Compound; Symmetry; System; Theory; Calculated lowest direct band-gap energy E_dir [eV]; expt.
kawazulite (Bi2SeTe2); -; -; HSE06 hybrid DFT; 0.506; band gap = 0.26 eV (tetradymite, rhombohedral, powder, 300 K, diffuse reflectance FT-IR)
InCsCl4; P42/nmc; -; DFT (PBEsol); 3.767; -
BaSrZr2O6; Cmmm; -; HSE06@PBE; 5.261; -
NaCl-type BaO; -; -; DFT-LDA; 2.031; smallest direct gap = 3.98 eV (NaCl type, single crystal, 2 K, direct gap at X point)
SiC7; P-43m; +2.4% biaxial strain in the (001) plane; GW (G0W0@PBE); 3.432; -
HgCd2SeTe2; I-4m2; on the lattice of HgZn2SeTe2; DFT (PBE); 0.177; -
AlYInN3; P21; -; DFT (PBE); 2.183; -
ZrSiO4; Pmc21; -; WC; 4.711; -